rVV10 gives HfPt2Se5Te [P3m1] (+1.5% biaxial strain in the (0001) plane) an electronic DOS in a window of about ±0.2 eV centered on the Fermi energy of 0.194 states/eV per atom, a strain energy of 4.511 meV/atom and a direction-averaged in-plane stress σ$_{ip}$ (positive for tension) of 1.935 GPa.
PET-OMAD-S (machine-learned potential) gives AlSb [P6$_{3}$/mmc] a volume per atom of 23.1 A^3/atom. Measurements on AlSb (F-43m) find a volume of 28.86 Å³/atom (diffraction).
r2SCAN meta-GGA predicts that Fe$_{6}$In$_{2}$SnPb$_{3}$ [Imm2] (P = 3 GPa) (remark: not the ground state) has an electronic DOS in a window of about ±0.4 eV centered on the Fermi energy of 0.532 states/eV per atom, a spin polarization near E$_{F}$ of -26.88 % and a maximum spin magnetic moment on a single atom of 2.636 μB.
rVV10 predicts that C$_{10}$H$_{8}$BCl$_{2}$N$_{2}$ [P$\bar{1}$] (remark: doubtful: the gap is so narrow that the bands may be crossed or inverted) has a theoretical minimum direct band gap of 0.190 eV.
rigid-ion Morse (force field) gives MnGeO$_{3}$ [R32] (remark: not the ground state) a stiffness matrix element C44 of 81.03 GPa, a Hill-averaged Poisson ratio of 0.291, a longitudinal sound speed in the polycrystalline material of 7.213 km s⁻¹, a speed of sound (shear waves, polycrystal) of 3.914 km s⁻¹ and an elastic-constant Debye temperature T$_{D}$ of 596.6 K. When MnGeO3 (ilmenite structure, R-3) is measured, the longitudinal speed of sound is 6.96 km/s (polycrystal) and the transverse speed of sound is 3.61 km/s (polycrystal). When MnGeO3 (orthopyroxene (enstatite type), Pbca) is measured, the Debye temperature is 230 K (calorimetric, from heat capacity between 15.6 and 29 K).
HSE06 hybrid DFT predicts that ZnPt$_{4}$Ni$_{2}$Pd$_{2}$ [Imm2] has a volume per atom of 14.3 A^3/atom.
MACE-MPA-0+D3(BJ) (machine-learned potential) predicts that Sn$_{3}$As$_{4}$ [P$\bar{4}$3m] (P = 1 GPa) has a volume per atom of 27.2 A^3/atom.
HISS gives Gd$_{3}$Co$_{2}$Zn [P4/mmm] (at the lattice parameters of Lu$_{3}$Co$_{2}$Zn) a net magnetization of 3.90 μ_B/atom.
HISS gives CrB-type MnB (under biaxial strain of +3% in the (001) plane) an electronic DOS in a window of about ±0.2 eV centered on the Fermi energy of 0.232 states/eV per atom, a spin polarization near E$_{F}$ of -20.41 % and a maximum spin magnetic moment on a single atom of 3.041 μB.
DFT (PBEsol) gives Cd$_{5}$HgO$_{6}$ [C2/m] a heat of formation of -0.94 eV/atom.
HSE06 hybrid DFT gives MnTiSb$_{2}$ [P$\bar{3}$m1] a speed of sound (shear waves, polycrystal) of 2.552 km s⁻¹ and an elastic-constant Debye temperature T$_{D}$ of 299.8 K.
DFT (PBEsol) predicts that WNi$_{7}$ [Fm$\bar{3}$m] (+2.4% strain along the [111] axis, no transverse cell relaxation) (remark: doubtful) has a maximum spin magnetic moment on a single atom of 0.423 μB.
HSE06 hybrid DFT predicts that CaLaRu$_{4}$Ge$_{4}$ [P4/mmm] has an electronic DOS in a window of about ±0.2 eV centered on the Fermi energy of 0.318 states/eV per atom.
HSE06 hybrid DFT gives BaMg2Cd3 [P4/mmm] a volume per atom of 26.6 A^3/atom.
DFT-LDA gives C$_{15}$H$_{10}$O$_{2}$ [P$\bar{1}$] (remark: doubtful: it includes the strain energy of another functional's geometry) a heat of formation of -0.17 eV/atom.
DFT (PBEsol) predicts that Mn$_{4}$P$_{2}$O$_{9}$ [Pnma] has a lowest zone-center optical phonon frequency (negative if imaginary) of 47.17 cm⁻¹.
evGW@r2SCAN predicts that perovskite RbCaH$_{3}$ has a theoretical bandgap energy of 7.35 eV.
GLLB-SC gives Zn3SeTe2 [C222] (+1.5% biaxial strain in the (001) plane, other dimensions held) an orientationally averaged effective hole mass (harmonic average) of 0.276 m₀.
HSEsol predicts that ordered ZrS$_{1.5}$Se$_{0.5}$ [Fmm2] (P = 12 GPa) has a theoretical bandgap energy of 0.00 eV.
DFT (PBEsol) predicts that TaNb$_{2}$W$_{4}$Ti [R$\bar{3}$m] has a volume per atom of 16.3 A^3/atom.
PBEsol+D3(BJ) gives Zn2AlNSe2 [#36] an orientationally averaged effective hole mass (harmonic average) of 0.413 m₀.
r2SCAN meta-GGA gives LaNiO3 [Imma] (-4.5% biaxial strain in the (001) plane) an electronic DOS in a window of about ±0.2 eV centered on the Fermi energy of 0.239 states/eV per atom and a direction-averaged in-plane stress σ$_{ip}$ (positive for tension) of -16.77 GPa.
DFT (PBEsol) gives Al$_{5}$N$_{4}$As [R$\bar{3}$m] a heat of formation of -0.91 eV/atom.
r2SCAN meta-GGA predicts that Pd$_{6}$NiAu [P4/mmm] (FM spin arrangement) has a volume per atom of 14.9 A^3/atom.
HSE03+SOC gives CoAgCu$_{2}$Al$_{6}$ [P3m1] a volume per atom of 15.0 A^3/atom.
TM predicts that Ba2RhAu [R3m] (remark: doubtful: it includes the strain energy of another functional's geometry) has a heat of formation of -0.26 eV/atom.
DFT (PBEsol) gives FeCoPdNi [P2/m] (+1% biaxial (001) strain at constant perpendicular cell length) a mean distance to the closest neighbouring atom of 2.560 angstrom, a distance from nickel to the closest atom in its first coordination shell of 2.560 angstrom and a distance from Ni to its farthest first-shell neighbor of 2.637 angstrom.
DD-r2SCANH gives CsRbCa$_{2}$Bi$_{2}$ [P4mm] a theoretical bandgap energy of 2.06 eV.
r2SCAN meta-GGA predicts that YbNiIn$_{2}$ [Cmcm] (-2% uniaxial strain parallel to [010]) has a cell length a of 4.306 angstrom, a cell parameter along the b axis of 10.08 angstrom, a unit-cell parameter c of 7.569 angstrom, a crystallographic density D$_{x}$ of 9.328 g/cm^3, a mean distance to the closest neighbouring atom of 2.700 angstrom and a distance from indium to the closest atom in its first coordination shell of 2.654 angstrom. Experiment gives YbNiIn2 (Cmcm) a = 4.307, b = 10.33, c = 7.581 Å (diffraction, on the paper's own axes).
r2SCAN+D3(BJ)-ATM predicts that CaPdS2O [Cmcm] (on the lattice of SrPdS2O) has an electronic DOS in a window of about ±0.2 eV centered on the Fermi energy of 0.396 states/eV per atom.
HSE06+BSE predicts that Na2AlH5 [P4/mmm] (+1.2% biaxial strain in the (110) plane) has a median energy of optical transitions of 5.433 eV.
DFT (PBEsol) gives Fe$_{2}$Si [P4/mmm] (spin-paired calculation) a volume per atom of 10.2 A^3/atom.